rhombohedral CuTePSe (R3m) | r2SCAN | calculated lowest direct band-gap energy E_dir 0.206 eV
rhombohedral NaLuTe₂ (R3̄m) | vdW-DF-cx | calculated lowest direct band-gap energy E_dir 2.303 eV
C12H12N2Te2 (P-1) | B3PW91 | calculated lowest direct band-gap energy E_dir 2.683 eV
orthorhombic ordered Rb₀.₅K₀.₅NbO₃ (Amm2) | HSE06 | calculated lowest direct band-gap energy E_dir 4.200 eV
trigonal ordered In₀.₁₂₅Ga₀.₈₇₅Te₀.₃₇₅Se₀.₆₂₅ (P3m1), +3% (0001) biaxial strain, out-of-plane dimension fixed | r2SCAN50 | calculated lowest direct band-gap energy E_dir 2.785 eV
C7H8N4S (P21), at 2 GPa | HSE06+D3 | calculated lowest direct band-gap energy E_dir 3.660 eV | harmonic average of the effective mass of holes over crystal directions 2.233 m₀
monoclinic ZrMnO₄ (P2₁/c) | HSE06 | calculated lowest direct band-gap energy E_dir 2.358 eV | largest local magnetic moment (spin contribution) 2.944 μB
cubic Cs₂InBiBr₆ (Fm3̄m), (001) plane strained biaxially by +1% | GW (G0W0 from r2SCAN) | calculated lowest direct band-gap energy E_dir 2.001 eV
Rb2CuAuCl2Br4 (I4/mmm), at 0.5 GPa | evGW0@PBEsol | calculated lowest direct band-gap energy E_dir 1.084 eV
tetragonal AuBSe₂ (I4̄2d) | r2SCAN | calculated lowest direct band-gap energy E_dir 0.924 eV
Li2CaGe (Fm-3m) | OFR2 (remark: doubtful: the gap is so narrow that the bands may be crossed or inverted) | calculated lowest direct band-gap energy E_dir 0.130 eV
bismuthinite (Bi2S3) (Pnma) | HSE06+D3(BJ) | calculated lowest direct band-gap energy E_dir 2.062 eV; vs experiment: Bi2S3 (Pnma): smallest direct gap = 1.7 eV (electrodeposited film)
pyrite-type PtN₂, (111) plane strained biaxially by -1% | HSE06 | calculated lowest direct band-gap energy E_dir 2.908 eV | harmonic average of the effective mass of holes over crystal directions 0.291 m₀ | strain-induced change in total energy 3.547 meV/atom | mean in-plane stress σ∥ (positive = tensile) -6.298 GPa
triclinic C₆H₄ClNO₂ (P1), under 2 GPa pressure | DD-r2SCANH | calculated lowest direct band-gap energy E_dir 5.699 eV
CdGa4Se7 (C2/c) | HSE06 | calculated lowest direct band-gap energy E_dir 1.008 eV
Bi2Sb2STe5 (P2/m) | B1WC | calculated lowest direct band-gap energy E_dir 0.627 eV
In7P3As3Sb (Imm2) | GW (G0W0 from r2SCAN) | calculated lowest direct band-gap energy E_dir 0.498 eV
trigonal ordered Mg₀.₁₂₅Hg₀.₅Zn₀.₃₇₅Te (P3m1) | GW (G0W0 from r2SCAN) | calculated lowest direct band-gap energy E_dir 0.880 eV
orthorhombic C₆H₁₀N₂O₄ (Ibam), under 6 GPa pressure | HSE06+D3 | calculated lowest direct band-gap energy E_dir 2.361 eV
tetragonal CS₂ (P4₂/mnm) | HSE06+D3 | calculated lowest direct band-gap energy E_dir 4.066 eV | elastic tensor component C11 2.93 GPa | elastic tensor component C12 3.18 GPa | elastic tensor component C13 3.00 GPa | elastic tensor component C33 5.44 GPa | elastic tensor component C44 1.16 GPa
trigonal In₄Ga₂P₅As (P3m1), uniaxially strained by +3% along [11̄00] | GW (G0W0 from HSE06) | calculated lowest direct band-gap energy E_dir 0.950 eV
hexagonal KTaO₂ (P6₃/mmc) | r2SCAN0 | calculated lowest direct band-gap energy E_dir 3.046 eV
orthorhombic Br (Cmce), under 2 GPa pressure | rVV10 | calculated lowest direct band-gap energy E_dir 1.275 eV
AlH3 (R-3c), at 20 GPa | vdW-DF-C09 | calculated lowest direct band-gap energy E_dir 3.507 eV; vs experiment: AlH3 (R-3c) at ambient pressure: optical gap = 3.72 eV (powder, UV-vis diffuse reflectance absorption edge)